Computed values

MnGa<sub>2</sub>SbO<sub>8</sub> (Cmmm), 15 GPa by HSEsol -> net magnetic moment μ 0.2 μ_B/atom
WAl4 (I4/m) by PBEsol (remark: doubtful: the cell is unstable against strain in DFT) -> C11 138.7 GPa, C12 173.7 GPa, C13 94.30 GPa, C33 213.5 GPa, C44 54.73 GPa
La<sub>2</sub>In<sub>2</sub>Ge<sub>2</sub>O (I4/mmm) by PBEsol -> mass density 6.884 g/cm3, average distance from each atom to its closest neighbor 2.574 Å, lattice parameter along the a axis 4.581 Å, c-axis length 15.37 Å, mean distance between the indium site and the 2 closest atoms 2.291 Å
VCo<sub>6</sub>Ge<sub>6</sub> (P6/mmm) by PBEsol -> formation energy per atom -0.3 eV/atom
cinnabar-type HgSe (P3<sub>2</sub>21) by DD-r²SCANH -> lowest photon energy hν with α ≥ 10 μm⁻¹ 2.642 eV, reflectivity R(λ = 589 nm) 31.60 %, real part of the complex refractive index at 589 nm 3.563, imaginary refractive index (589 nm) 0.133, real part of the complex refractive index at 193 nm 1.202, imaginary refractive index (193 nm) 2.044 [experimental value: HgSe (F-43m): refractive index = 3.46 (at 589 nm)]
C<sub>5</sub>OsSe<sub>5</sub> (C2/c), lattice parameters set to C<sub>5</sub>FeSe<sub>5</sub> values by r²SCAN0 -> calculated bandgap energy 2.5 eV
Fe3Pt2PdNi6 (Pmm2), at 5 GPa by SevenNet-0 (machine-learned potential) -> mean atomic volume 12 A^3/atom
C8H6N2O2Se4 (P-1) by HSE06+D3(BJ) (remark: doubtful) -> electron effective mass m* 0.71 m₀
InGa2Sc3N6 (Amm2), -2% biaxial strain in the (001) plane by PBEsol -> calculated E<sub>g</sub>^dir 0.429 eV
AuCl3 (P21/c), at 2 GPa by rev-vdW-DF2 -> calculated E<sub>g</sub>^dir 1.127 eV
Ni3AgSn2Sb (Cm) by r²SCAN -> electronic density of states near the Fermi level (within about 0.2 eV) 0.426 states/eV per atom
Cu<sub>10</sub>AlPt (P-62m) by MACE-MPA-0 (machine-learned potential) -> mean atomic volume 13 A^3/atom
Pb2Mg2SSe3 (P4mm), -1.5% biaxial strain in the (110) plane by SG4 -> mean atomic volume 23 A^3/atom
Sn3In2Se3Te3 (C2/m) by PBEsol -> electronic density of states near the Fermi level (within about 0.4 eV) 0.365 states/eV per atom
Sr<sub>2</sub>SnZr<sub>3</sub>O<sub>9</sub> (P4/mmm) by r²SCAN -> hole eff. mass (directional harmonic avg.) 1.645 m₀
Fe5PdPt6 (Immm) by PBEsol -> net magnetic moment μ 1.4 μ_B/atom
MgHg2ZnTe4 (P-4m2), +1% uniaxial strain along [001] by DD-RSH-CAM -> calculated E<sub>g</sub>^dir 1.291 eV
NiV<sub>2</sub>Si<sub>2</sub> (P4/mbm) by r²SCAN -> reflectivity R(λ = 589 nm) 53.05 %, real part of the complex refractive index at 589 nm 3.196, real part of the complex refractive index at 193 nm 2.341, imaginary refractive index (193 nm) 1.802
Ti<sub>2</sub>Co<sub>4</sub>GeAl (P4/mmm) by OFR2 -> net magnetic moment μ 0.4 μ_B/atom
C4H16Cl4FeN2 (P21/c), at 0.5 GPa by SevenNet-l3i5+D3(BJ) (machine-learned potential) -> mean atomic volume 10 A^3/atom [experimental value: C4H16Cl4FeN2 (P21/c) at ambient pressure: volume = 11.92 Å³/atom (173 K, diffraction)]
MoSn<sub>3</sub>Se<sub>8</sub> (P3m1), lattice parameters set to MoSn<sub>3</sub>S<sub>8</sub> values by rev-vdW-DF2 -> average distance from each atom to its closest neighbor 2.642 Å, mean distance between the selenium site and the 3 closest atoms 2.643 Å
Cu<sub>4</sub>Hg<sub>2</sub>SnGeSe<sub>8</sub> (Amm2) by PBEsol -> mean atomic volume 24 A^3/atom
MgCd<sub>3</sub>Se<sub>3</sub>Te (Amm2) by r²SCAN (remark: without LO-TO splitting) -> ω<sub>max</sub>(Γ) 257 cm^-1
CoAlGe (Imma) by PBEsol -> electronic density of states near the Fermi level (within about 0.4 eV) 0.625 states/eV per atom, energy relative to the ordered P4/nmm structure -19.33 meV atom⁻¹
In<sub>2</sub>Ga<sub>2</sub>AlSb<sub>5</sub> (C222<sub>1</sub>) by HSE06 -> mass density 5.323 g/cm3, average distance from each atom to its closest neighbor 2.702 Å, lattice parameter along the a axis 6.302 Å, b 31.57 Å, c-axis length 6.302 Å
C<sub>7</sub>H<sub>8</sub>O<sub>2</sub>Te (P-1) by r²SCAN+rVV10 -> calculated E<sub>g</sub>^dir 2.183 eV
C10H24P2O4 (C2/m), at 2 GPa by LDA -> electron effective mass m* 2.47 m₀
Mg<sub>2</sub>Hg<sub>5</sub>S<sub>5</sub>Se<sub>2</sub> (Cm) by PBEsol -> formation energy per atom -0.5 eV/atom
CsAg2CdF5 (Immm) by HSE06 -> calculated bandgap energy 3.2 eV
Sr<sub>2</sub>Ag<sub>2</sub>SeTeF<sub>2</sub> (Cmm2) by rev-vdW-DF2 (remark: doubtful: it includes the strain energy of another functional's geometry) -> energy relative to the ordered P4mm structure 0.665 meV atom⁻¹
In6GaP4As3 (R3m) by r²SCAN -> formation energy per atom -0.4 eV/atom
A15 V3Pt (Pm-3n) by MS-PBEl -> electronic density of states near the Fermi level (within about 0.2 eV) 1.355 states/eV per atom